Ruddlesden-Popper barium orthostannate by CHGNet 0.3.0 (machine-learned potential) -> mean atomic volume 17.1 Å³/atom; vs observed: volume 16.17 Å³/atom (diffraction)
Mo5Ir (Cmmm) by PET-OMat-S (machine-learned potential) -> lowest ω_opt(Γ) (< 0 if imaginary) 75.00 cm-1
Zn4S2SeTe (Cm) by optB86b-vdW (remark: doubtful: it includes the strain energy of another functional's geometry) -> formation enthalpy -0.67 eV atom⁻¹
Al3Ni2 (Immm) by DFT (r2SCAN) -> a-axis lattice constant 2.800 Å, unit cell dimension b 3.633 Å, lattice constant c 12.79 Å, mass per unit volume 5.065 g/cm^3, mean nearest-neighbour distance 2.417 Å, shortest Al nearest-neighbour distance 2.412 Å; vs observed: Al3Ni2 (P-3m1): density 4.9 g/cm³
α-AuO2F6, P = 2 GPa by HSE06+D3(BJ) -> highest spin moment of any atom 0.314 Bohr magnetons
GeHfO4 (Cmmm) by vdW-DF -> lowest ω_opt(Γ) (< 0 if imaginary) 127.1 cm-1
CsKAg2ZrS4 (P2), under biaxial strain of +2.4% in the (010) plane by DFT (PBEsol) -> mean atomic volume 27.9 Å³/atom
RbKAuAs (Ama2) by PET-MAD-S 1.6 (machine-learned potential) (remark: without LO-TO splitting) -> highest-frequency Γ mode without LO–TO splitting 203 cm-1
3R-tantalum disulfide, under biaxial strain of +2% in the (0001) plane by HSE06+D3(BJ) -> lowest ω_opt(Γ) (< 0 if imaginary) 239.2 cm-1
CaCdO2 (P3_121) by WC (remark: doubtful) -> orientationally averaged effective hole mass (harmonic average) 3.200 m₀
TiRhGe (P-62m) by r²SCAN-L -> formation enthalpy -0.71 eV atom⁻¹
AuInS2 (R-3m), uniaxial strain ∥ [0001]: +2%, transverse dimensions constant by DFT (r2SCAN) -> mean nearest-neighbour distance 2.397 Å, shortest In nearest-neighbour distance 2.650 Å, maximum first-shell In–neighbour separation r_max 2.650 Å
KScO2 (P6_3/mmc) by AM05 -> theoretical minimum vertical band gap 4.232 eV
SrCdBiF (P4/nmm), -1% uniaxial strain parallel to [110] by DFT (PBEsol) (remark: without LO-TO splitting) -> highest-frequency Γ mode without LO–TO splitting 222 cm-1
Ca4SnPbTe6 (C2/m) by DFT (PBEsol) -> longitudinal acoustic velocity (polycrystalline average) 3.692 km/s, vt (polycrystal) 2.103 km/s, elastic Debye temperature θD 219.7 K
PdAgO2 (Pmmm), +1% biaxial strain in the (001) plane by DFT (r2SCAN) -> a-axis lattice constant 3.028 Å, unit cell dimension b 3.389 Å, lattice constant c 5.368 Å, mass per unit volume 7.426 g/cm^3, mean nearest-neighbour distance 2.051 Å, shortest Pd nearest-neighbour distance 2.011 Å